DFT results

formula & symmetry & case & theory & remark & calculated VBM–CBM gap [eV] & measured \\
\hline
triclinic LiMgH$_{2}$(BH$_{4}$) & P$\bar{1}$ & - & r2SCAN & - & 3.81 & - \\
triclinic La$_{6}$NiBr$_{10}$ & P$\bar{1}$ & - & HSE06 & - & 0.41 & - \\
Nb2Mn3Ga & P63/mmc & - & PBE & - & 0.00 & - \\
orthorhombic RbFeF$_{3}$ & Cmmm & - & r2SCAN+U & - & 3.36 & - \\
trigonal TlSbP$_{2}$Se$_{6}$ & P$\bar{3}$1c & - & HSE06 & - & 1.59 & TlSbP2Se6 (P21): band gap 1.68 eV (powder, diffuse reflectance) \\
orthorhombic BaSr$_{2}$S$_{4}$ & Immm & - & HSE06 & - & 3.02 & - \\
monoclinic BeB$_{3}$O$_{5}$F & Pc & start: r²SCAN & GW (G0W0@r2SCAN) & - & 11.36 & - \\
monoclinic CsReCl$_{4}$ & C2/c & - & HSE06 & - & 3.01 & - \\
orthorhombic RbTl$_{2}$NbO$_{4}$ & Imm2 & - & HSE06 & - & 3.72 & - \\
orthorhombic Sr$_{2}$ZnP$_{2}$ & Pmmn & - & HSE06 & - & 1.08 & - \\
LuPdGe & Pnma & - & r2SCAN & - & 0.00 & - \\
ErNd$_{2}$Li$_{3}$Se$_{2}$S$_{4}$ & P$\bar{3}$m1, #164 & - & r2SCAN & 4f levels left out & 1.86 & - \\
Tl2PbHgSe4 & I-42m & - & r2SCAN+rVV10 & - & 0.00 & - \\
MnP2O7 & C2/m & - & r2SCAN+U & - & 2.37 & - \\
orthorhombic MgHgF$_{4}$ & Cmmm & - & HSE06 & - & 4.11 & - \\
Rb2AgVS4 & Fddd & - & HSE06 & - & 2.36 & - \\
orthorhombic NaLaGe & Pnma & - & r2SCAN & - & 0.00 & - \\
tetragonal VOF$_{2}$ (vanadium oxydifluoride) & P4mm & - & HSE06+D3 & - & 3.65 & - \\
monoclinic BeP$_{2}$O$_{6}$ (beryllium metaphosphate) & C2 & - & PBE0 & - & 8.87 & - \\
orthorhombic InNbO$_{4}$ (indium niobate) & Pnc2 & - & HSE06 & - & 4.89 & - \\
orthorhombic Sr$_{2}$Be$_{2}$SbAs$_{3}$ & Imm2 & - & PBE & - & 0.00 & - \\
orthorhombic Ba$_{4}$Cu$_{2}$InVO$_{10}$ & Fmm2 & - & HSE06 & - & 2.26 & - \\
rhombohedral LiLu$_{2}$CuSe$_{4}$ & R$\bar{3}$m & - & HSE06 & - & 1.17 & - \\
rhombohedral NaMgCl$_{3}$ & R$\bar{3}$ & - & r2SCAN0 & - & 8.03 & - \\